Simulation summary

According to r2SCAN, IrNb (space group Pmma) has an atomic volume of 16 Å³ per atom. Experimentally, IrNb (P4/mmm) has a volume of 15.68 Å³/atom (diffraction). At the PBEsol level, Pb$_{2}$NiMnY$_{2}$ (space group P-4m2) shows an E$_{f}$ of -0.3 eV/atom.